First-principles data

CrVH (space group Cm) by DFT (PBE) => volume 9.0 Å³ per atom
Co2PdPt (space group Pmmm) by DFT (PBE) => volume 13.4 Å³ per atom
MoW3S8 (space group Cm) by GFN1-xTB (tight binding) => volume 17.0 Å³ per atom
GaYO3 (space group R3c) by SevenNet-l3i5 (machine-learned potential) => volume 11.8 Å³ per atom
CuTi (space group P-6m2) by EAM (force field) (remark: doubtful: it relaxed to a cell whose proportions differ from the given one's by over 8%) => volume 15.1 Å³ per atom; vs lab value: CuTi (P4/mmm): volume 14.08 Å³/atom (diffraction)
antifluorite Mg2Si by MACE-MPA-0+D3(BJ) (machine-learned potential) => volume 20.3 Å³ per atom; vs lab value: volume 21.22 Å³/atom (diffraction)
CdHg3Te4 (space group P-43m) by MACE-MPA-0 (machine-learned potential) => volume 37.0 Å³ per atom
InSe (space group R3m) by PBE+D3(BJ) => volume 29.0 Å³ per atom